Task: estimate the r2SCAN+rVV10 result for the lanthanum gold antimonide LaAuSb (P6₃/mmc).
Answer: CIE L* 76, a* value 0.00, colour coordinate b* 5 and CIELAB chroma 5

Task: estimate the r2SCAN meta-GGA result for Ta₂W₃ intermetallic (P4/mmm).
Answer: electron occupation of the 5d subshell per tantalum atom 4.0, centre of gravity of the occupied Ta 5d states with respect to the Fermi energy -2.19 eV, electron occupation of the 5d subshell per tungsten atom 5.0 and centre of gravity of the occupied W 5d states with respect to the Fermi energy -2.28 eV

Q: What does r2SCAN meta-GGA give for the lanthanum platinum zinc germanide La₂Pt₄Zn₃Ge (P4̄m2)?
A: The mean Bader charge on lanthanum atoms is 1.71 e, the mean Bader charge on platinum atoms is -1.17 e, the mean Bader charge on zinc atoms is 0.36 e and the mean Bader charge on germanium atoms is 0.19 e.

Q: What does r2SCAN meta-GGA give for Mn2NiCuSb2 (R3m)?
A: The mean Bader charge on manganese atoms is 0.82 e, the mean Bader charge on nickel atoms is -0.58 e, the mean Bader charge on copper atoms is -0.43 e and the mean Bader charge on antimony atoms is -0.32 e.

Q: What does r2SCAN meta-GGA give for Pu₂TcIn intermetallic (P4/mmm)?
A: The R(450 nm) is 56 %, the R(550 nm) is 62 %, the R(633 nm) is 63 % and the R(650 nm) is 63 %.

Task: estimate the r2SCAN+rVV10 result for RbKHgZnAs2 (P3m1).
Answer: α_s (opaque sample) 70 %, daylight transmittance of a 10 nm film 51 %, energy width ΔE of the hyperbolic window 0.00 eV and mean imaginary part of the interband dielectric function from 800 to 2500 nm 5.7

Task: estimate the r2SCAN+rVV10 result for Pd2Se3 (Pmmn).
Answer: formation enthalpy -0.31 eV atom⁻¹

Q: What does r2SCAN + spin-orbit coupling give for LiCd2IO6 (R-3)?
A: The energy separation of the spin-split valence bands is 0.00 meV, the spin-splitting coefficient α_VB is 0.00 eV Å, the conduction band spin-splitting energy is 0.00 meV and the coefficient α of the linear-in-k spin splitting in the conduction band is 0.00 eV Å.

Q: What does r2SCAN meta-GGA give for Sr₂Rh₄ZnSn₃ intermetallic (P4̄m2)?
A: The mean Bader charge on strontium atoms is 1.41 e, the mean Bader charge on rhodium atoms is -0.93 e, the mean Bader charge on zinc atoms is 0.21 e and the mean Bader charge on tin atoms is 0.23 e.

Task: estimate the r2SCAN meta-GGA result for NaCl-type MnN.
Answer: shear modulus 130 GPa, E 322 GPa, transverse contraction ratio 0.24, volumetric mass density 6.23 g/cc, hydrostatic bulk modulus 204 GPa and universal anisotropy 0.04
As measured, MnN (I4/mmm) has a bulk modulus of 173 GPa (powder, X-ray diffraction in a diamond anvil cell).

Task: estimate the r2SCAN meta-GGA result for the plutonium iridium boride PuIr₃B₂ (P6/mmm).
Answer: magnitude of the Pu spin magnetic moment with spin-orbit coupling 4.72 Bohr magnetons

Task: estimate the r2SCAN meta-GGA result for the thorium nickel arsenide ThNiAs (I4₁md).
Answer: shortest Ni–As distance 2.35 Å and shortest Th–Ni distance 3.10 Å

Task: estimate the r2SCAN+rVV10 result for C12H8AgN2O4 (P21/c).
Answer: formation enthalpy -0.23 eV atom⁻¹

Q: What does r2SCAN+rVV10 give for C₁₈H₁₂Br₂N₂Pd (P1̄)?
A: The energy above the convex hull is 223 meV/atom, the cohesive energy (E_coh) is 5.27 eV atom⁻¹ and the volumetric mass density is 2.22 g/cc.

Task: estimate the HSE06 hybrid DFT result for YSc₃C₂Se₂ (P3m1).
Answer: theoretical electronic band gap 0.19 eV

Q: What does r2SCAN meta-GGA give for the scandium chromium phosphide ScCrP (P6̄2m)?
A: The cell volume per atom is 15.1 Å3/atom.

Q: What does r2SCAN+rVV10 give for the cesium iron sulfide Cs₃FeS₃ (Cmce)?
A: The effective mass of electrons along the crystallographic b axis is 22 m₀ and the m_e* along a is 42 m₀.

Q: What does r2SCAN meta-GGA give for LiPr2RuO6 (P21/c)?
A: The formation enthalpy is -2.64 eV atom⁻¹.

Q: What does r2SCAN+U give for MgSc2V2O8 (C2)?
A: The formation enthalpy is -3.07 eV atom⁻¹.

Q: What does HSE06 hybrid DFT give for Na8SnSi6O18 (R-3m)?
A: The theoretical minimum direct band gap is 6.05 eV, the bandgap calculated with spin–orbit coupling (SOC) is 5.96 eV and the theoretical smallest same-k valence-to-conduction gap with SOC is 6.05 eV.

Q: What does r2SCAN meta-GGA give for Eu₃SbO₇ (Cmcm)?
A: The E_VBM − E_VBM(opposite spin) is 1.00 eV and the energy of the other spin channel's band edge above the conduction band minimum is 2.89 eV.

Task: estimate the r2SCAN meta-GGA result for LaV₄Fe₈ intermetallic (I4/mmm).
Answer: V quadrupolar coupling constant C_Q (absolute value) 4.24 MHz and position of the highest-frequency peak in the vanadium NQR spectrum 0.898 MHz

Q: What does r2SCAN meta-GGA give for In3Sn (P4/mmm)?
A: The R(450 nm) is 88 %, the R(550 nm) is 87 %, the R(633 nm) is 88 % and the R(650 nm) is 88 %.

Q: What does r2SCAN+U shifted to the HSE06 gap give for MnSiO₃ (C2/c)?
A: The refractive index extrapolated to infinite wavelength is 1.71, the clamped-ion dielectric permittivity ε(∞) is 2.93, the optical constant n at 589 nm is 1.73, the optical birefringence (λ → ∞) is 0.028, the 589 nm birefringence is 0.029 and the Abbe's number is 56.
In the lab, MnSiO3 (rhodonite, P-1) shows a refractive index of 1.733 (at 589 nm) and a size of the birefringence of 0.013 (single crystal, at 589 nm).

Task: estimate the r2SCAN+rVV10 result for Y₈PTe₃Se₃ (R3̄m).
Answer: imaginary part of the dielectric constant due to interband transitions at 0.5 eV 72, imaginary part of the dielectric constant due to interband transitions at 0.75 eV 34, imaginary part of the dielectric constant due to interband transitions at 1 eV 23, imaginary part of the dielectric constant due to interband transitions at 1.25 eV 15, imaginary part of the dielectric constant due to interband transitions at 1.5 eV 14 and imaginary part of the dielectric constant due to interband transitions at 2 eV 8.9

Task: estimate the r2SCAN+U result for the cesium lithium cobalt oxide Cs₂LiCoO₄ (Fddd).
Answer: mean Bader charge on cesium atoms 0.88 e, mean Bader charge on lithium atoms 0.88 e, mean Bader charge on cobalt atoms 1.66 e and mean Bader charge on oxygen atoms -1.07 e

Q: What does r2SCAN meta-GGA give for BaLaMg₂Rh intermetallic (P4/mmm)?
A: The (ρλ)_max (worst transport axis) is 19.9 ×10⁻¹⁶ Ω m².

Q: What does r2SCAN meta-GGA give for YRu2RhB2 (Cmmm)?
A: The imaginary part of the dielectric constant due to interband transitions at 0.5 eV is 25, the imaginary part of the dielectric constant due to interband transitions at 0.75 eV is 32, the imaginary part of the dielectric constant due to interband transitions at 1 eV is 44, the imaginary part of the dielectric constant due to interband transitions at 1.25 eV is 35, the imaginary part of the dielectric constant due to interband transitions at 1.5 eV is 24 and the imaginary part of the dielectric constant due to interband transitions at 2 eV is 13.

Q: What does r2SCAN+rVV10 give for Ba(AsF₆)₂ (P1)?
A: The electron effective mass parallel to the layers is 0.97 m₀, the density of states effective mass for electrons is 0.94 m₀, the conduction band effective density of states N_c at 300 K is 2.3e+19 cm^-3, the energy difference between the first and second conduction bands is 0.68 eV, the effective mass of holes is 45 m₀ and the m_h* (DOS) is 32 m₀.

Q: What does r2SCAN meta-GGA give for Ti₂CTe (P6₃/mmc)?
A: The imaginary part of the dielectric constant due to interband transitions at 3 eV is 10 and the imaginary part of the dielectric constant due to interband transitions at 5 eV is 13.

Q: What does r2SCAN meta-GGA give for MoCr₂Ga intermetallic (P4₂/mmc)?
A: The cell volume per atom is 14.0 Å3/atom.

Q: What does r2SCAN meta-GGA give for the potassium calcium rhenium hydride KCaReH₉ (Pnma)?
A: The Ca quadrupolar coupling constant C_Q (absolute value) is 1.21 MHz, the position of the highest-frequency peak in the calcium NQR spectrum is 0.260 MHz, the electric field gradient V_zz at Re is 5.91 ×10²¹ V/m², the η of the EFG at Re is 0.40, the Re quadrupolar coupling constant C_Q (absolute value) is 277 MHz and the position of the highest-frequency peak in the rhenium NQR spectrum is 80.8 MHz.